First-principles data

formula; space group; case; method; result; experiment
Ta2CSi; Pmc21; -; r2SCAN; density of states within about 0.2 eV of the Fermi level 0.292 states/eV per atom; -
In₂B₃As₅; Imm2, no. 44; -; PBEsol; energy of formation 0.1 eV per atom; -
SnZrPb₂O₆; P4/mmm, no. 123; using the Ba₂ZrSnO₆ cell parameters; HSE06@PBE; calculated band gap 3.4 eV; -
NbSTe; P6̄m2, no. 187; using the TiSTe cell parameters; rVV10; density of states within about 0.2 eV of the Fermi level 1.191 states/eV per atom; -
ordered Sc₀.₈Al₀.₂N; I4/mmm, no. 139; -; PET-OMAD-S (machine-learned potential); energy of formation -1.9 eV per atom; -
barium orthoplumbate (Ba₂PbO₄); Pbam, no. 55; -; PBE0@PBE; calculated band gap 3.2 eV; Ba2PbO4 (tetragonal, I4/mmm): band gap = 1.7 eV (powder)
Ga₃PAsSb; P3m1, no. 156; -; PET-OMat-S (machine-learned potential); "shear modulus (Hill average) 34.11 GPa; Young's modulus (Hill average) 84.77 GPa; elastic constant C11 103.2 GPa; elastic constant C12 30.49 GPa; elastic constant C13 28.33 GPa; elastic constant C33 113.7 GPa"; -
zinc germanium nitride (ZnGeN₂); P3m1, no. 156; -; HSEsol; calculated band gap 0.3 eV; ZnGeN2 (Pna21): band gap = 3.2 eV
barium iron tantalate (Ba₂FeTaO₆); P4/mmm, no. 123; -; PBE; volume 14 Å³ per atom; -
NiCaNaF₆; P3̄1c, no. 163; -; r2SCAN; net moment 0.3 μB per atom; -
beta-Ge3N4; P63/m; -1.5% biaxial strain in the (0001) plane; PBEsol; calculated band gap 1.9 eV; -
NiPS3; C2/m; +1% biaxial strain in the (001) plane; PBE+D3(BJ); "largest spin moment on one atom 1.090 μB; energy relative to the unstrained cell 1.876 meV/atom; mean in-plane stress, positive in tension 1.803 GPa"; unstrained NiPS3 (monoclinic layered honeycomb, C2/m): ordered moment = 1.05 μB (for Ni, quoted from earlier experiment)